Computed values

Crystal & Space group & Case & Method & Result & measured \\
\hline
MgTiO$_{3}$ & R32, rhombohedral & ordered R32 structure with 12% unlike-atom pairs & MACE-MPA-0 (machine-learned potential) & shear sound speed (polycrystalline) 3.298 km s⁻¹; elastic Debye temperature θ$_{D}$ 492.7 K & MgTiO3 (R-3): Debye temperature 687 K (from elastic constants, from the density and sound velocities measured by Liebermann); MgTiO3 (ilmenite structure, R-3): transverse speed of sound 4.49 km/s (polycrystal) \\
Pb$_{2}$ZnS$_{2}$Se & Cmc2$_{1}$, orthorhombic & -1% equibiaxial strain in (001) & GW (G0W0@r2SCAN) & calculated lowest direct bandgap 2.130 eV & - \\
Ti$_{2}$FeIr & P4/mmm, tetragonal & - & SevenNet-l3i5 (machine-learned potential) & volume 14 Å3/atom & - \\
MnRh$_{5}$Cu$_{2}$ & I4/mmm, tetragonal & - & r2SCAN & N(E) within ~0.2 eV of E$_{F}$ 1.101 states/eV per atom; spin polarisation in the vicinity of the Fermi level 39.67 %; largest on-site spin moment 3.706 Bohr magnetons & - \\